With r2SCAN+rVV10, we obtain for a Cr_{Pd} center in PdPbF6 in R-3m, No. 166 (1 in 4) (remark: doubtful: the run may have ended in a false, metastable or unconverged electronic or spin state) a calculated largest gap near EF of 1.064 eV and a calculated energy of the lowest unoccupied state relative to the highest occupied state of 0.000 eV.

Calculations on a nanosheet of ordered In0.25Ga0.75Se0.875S0.125 with HSE06 hybrid DFT yield a calculated largest gap near EF of 2.572 eV and a calculated energy of the lowest unoccupied state relative to the highest occupied state of 2.572 eV.

Calculations on PbTi3O7 in P2_1/m, No. 11 with r2SCAN+rVV10 yield a calculated largest gap near EF of 2.351 eV and a calculated energy of the lowest unoccupied state relative to the highest occupied state of 2.351 eV.

Measurements on Bi2OS2 (P4/nmm) find an optical gap of 0.99 eV (from a Tauc plot that assumes a direct transition, at an unstated temperature, by diffuse reflectance, on a powder). With r2SCAN meta-GGA, we obtain for a Sb_{Bi} center (3-fold site) in Bi2OS2 in Cmc2_1, No. 36 (1 in 12) a calculated largest gap near EF of 1.688 eV and a calculated energy of the lowest unoccupied state relative to the highest occupied state of 1.688 eV.